C9H11NOS (P-1): theory against experiment

Volume: expt.: 10.15 Å³/atom (296 K, diffraction) | calculated: r2SCAN+rVV10 9.29 Å³/atom